Sn4CuAu3 in P-3m1 by DFT (PBEsol) → volume 21.4 Å³/atom
AgMo2KC2 in P-6m2 by PET-OMat-S (machine-learned potential) → volume 15.5 Å³/atom
Pt3Mg2O8 in R-3m by SevenNet-l3i5 (machine-learned potential) → volume 12.2 Å³/atom
In6P3Sb2As in Cm by DFT (PBEsol) → volume 28.8 Å³/atom
Sc2Y2Si3 in P-6m2 by PET-OMat-S (machine-learned potential) → volume 25.5 Å³/atom
Hg4Cd4Te7Se in P3m1 by MACE-MPA-0 (machine-learned potential) → volume 36.0 Å³/atom
TaNbP2 in Pc by PET-OMat-S (machine-learned potential) → volume 16.0 Å³/atom
alpha-Pt2Si by MACE-MPA-0 (machine-learned potential) (remark: doubtful) → volume 15.6 Å³/atom; vs experiment: volume = 15.49 Å³/atom (diffraction)
Ge2Sc2S5 in P-3m1 by rev-vdW-DF2 → volume 20.6 Å³/atom
rock-salt BaO in Fm-3m by PBE+D3(BJ) → volume 21.4 Å³/atom
h-Al2Ti by DFT (PBEsol) → volume 15.6 Å³/atom; vs experiment: volume = 16.09 Å³/atom (diffraction)
Al4Zn5MgN8 in C2 by DFT (PBEsol) → volume 12.6 Å³/atom
Ru3ScZr2P3 in Amm2 by DFT-LDA → volume 14.6 Å³/atom
BN in P-6m2 by rev-vdW-DF2 → volume 8.9 Å³/atom; vs experiment: BN (F-43m): volume = 5.91 Å³/atom (diffraction)
Mg2Sb3 in P-3m1 by PET-MAD-S 1.6 (machine-learned potential) → volume 28.1 Å³/atom
face-centered cubic Pt by DFT (PBE) → volume 15.6 Å³/atom; vs experiment: volume = 15.08 Å³/atom (diffraction)